According to r2SCAN, SrNiCuSi in P6<sub>3</sub>mc has an a of 4.060 Å, a lattice parameter c of 10.60 Å, a density ρ of 5.222 g/cm^3, an average nearest-neighbor distance of 2.526 Å and an average distance d<sub>avg</sub> from Si to the 6 nearest atoms of 2.375 Å. According to r2SCAN, Cd<sub>2</sub>Ga<sub>2</sub>O<sub>5</sub> in R3m has an a of 3.287 Å, a lattice parameter c of 36.52 Å, a density ρ of 6.479 g/cm^3, an average nearest-neighbor distance of 2.038 Å and an average distance d<sub>avg</sub> from Cd to the 4 nearest atoms of 2.156 Å. According to PBEsol, Sr2Fe2As2N in C2/m has an a of 10.92 Å, a lattice parameter b of 3.892 Å, a lattice parameter c of 7.056 Å, a density ρ of 6.024 g/cm^3, an average nearest-neighbor distance of 2.181 Å and an angle between the a and c axes of the conventional cell of 124.0 degrees. At the PBEsol level, CrFe<sub>2</sub>Co in I-4m2 (remark: doubtful) shows an a of 3.460 Å, a lattice parameter c of 6.908 Å, a density ρ of 8.940 g/cm^3, an average nearest-neighbor distance of 2.444 Å and an average distance d<sub>avg</sub> from Co to the 12 nearest atoms of 2.445 Å. At the r²SCAN+rVV10 level, CdI2-type GeI<sub>2</sub> in P-3m1 shows an a of 4.226 Å, a lattice parameter c of 6.905 Å, a density ρ of 5.076 g/cm^3, an average nearest-neighbor distance of 3.002 Å and an average distance d<sub>avg</sub> from I to the 3 nearest atoms of 3.002 Å. Experiment gives it a = 4.249 Å (CdI2 type). At the r2SCAN level, Au<sub>3</sub>CuIn in P3m1 shows an a of 4.503 Å, a lattice parameter c of 5.509 Å, a density ρ of 13.20 g/cm^3, an average nearest-neighbor distance of 2.679 Å and an average distance d<sub>avg</sub> from Cu to the 11 nearest atoms of 2.943 Å. At the r²SCAN+D3(BJ) level, a 2D sheet of Ti<sub>2</sub>PSe<sub>2</sub> shows an a of 3.504 Å, an average nearest-neighbor distance of 2.503 Å and a thickness between the outermost atoms of 5.947 Å. At the r2SCAN level, Mg2YAg in F-43m shows an a of 7.087 Å, a density ρ of 4.580 g/cm^3, an average nearest-neighbor distance of 3.069 Å and an average distance d<sub>avg</sub> from Mg to the 8 nearest atoms of 3.069 Å. According to PBEsol, La2Se3 in P21/m has an a of 8.247 Å, a lattice parameter b of 4.222 Å, a lattice parameter c of 8.423 Å, a density ρ of 5.836 g/cm^3, an average nearest-neighbor distance of 2.930 Å and an angle between the a and c axes of the conventional cell of 92.83 degrees. Experiment gives La2Se3 (cubic, I-43d) a density of 6.15 g/cm³. At the HSE06 level, CsCN in R3m shows an a of 5.868 Å, a lattice parameter c of 7.894 Å, a density ρ of 3.363 g/cm^3, an average nearest-neighbor distance of 1.867 Å and an average distance d<sub>avg</sub> from Cs to the 8 nearest atoms of 3.441 Å. Measurements on CsCN (Pm-3m) find a density of 3.34 g/cm³. At the r2SCAN level, AuIn<sub>4</sub>Sb in R-3m shows an a of 4.652 Å, a lattice parameter c of 26.32 Å, a density ρ of 7.860 g/cm^3, an average nearest-neighbor distance of 2.891 Å and an average distance d<sub>avg</sub> from In to the 3 nearest atoms of 2.931 Å. According to HSE06+D3, a 2D sheet of Sb<sub>2</sub>S<sub>2</sub>Te (bilayer, 0° twist, S atop Te) has an a of 3.997 Å, an average nearest-neighbor distance of 2.755 Å, a thickness between the outermost atoms of 16.64 Å and a vertical separation of the two layer centers of 9.787 Å. At the HSE06+D3 level, a 2D sheet of GeP (bilayer, 0° twist, P atop Ge) shows an a of 3.616 Å, an average nearest-neighbor distance of 2.333 Å, a thickness between the outermost atoms of 12.39 Å and a vertical separation of the two layer centers of 7.864 Å. According to HSE06, rutile TiO<sub>2</sub> in P4<sub>2</sub>/mnm has an a of 4.581 Å, a lattice parameter c of 2.944 Å, a density ρ of 4.293 g/cm^3, an average nearest-neighbor distance of 1.939 Å and an average distance d<sub>avg</sub> from Ti to the 6 nearest atoms of 1.952 Å. As measured, it has a = 4.584, c = 2.953 Å (rutile) and a density of 4260 kg/m³ (rutile, 298 K). At the r2SCAN level, A15 Nb<sub>3</sub>Te shows an a of 5.269 Å, a density ρ of 9.223 g/cm^3, an average nearest-neighbor distance of 2.712 Å and an average distance d<sub>avg</sub> from Nb to the 14 nearest atoms of 3.062 Å. Experimentally, it has a = 5.261 Å. According to r2SCAN, L11 PtCu has an a of 2.724 Å, a lattice parameter c of 12.75 Å, a density ρ of 15.73 g/cm^3, an average nearest-neighbor distance of 2.644 Å and an average distance d<sub>avg</sub> from Pt to the 12 nearest atoms of 2.684 Å. When it is measured, a = 2.7, c = 12.9 Å (L1_1 (rhombohedral, ordered)). When PtCu (hongshiite, R-3m) is measured, the density is 15.75 g/cm³.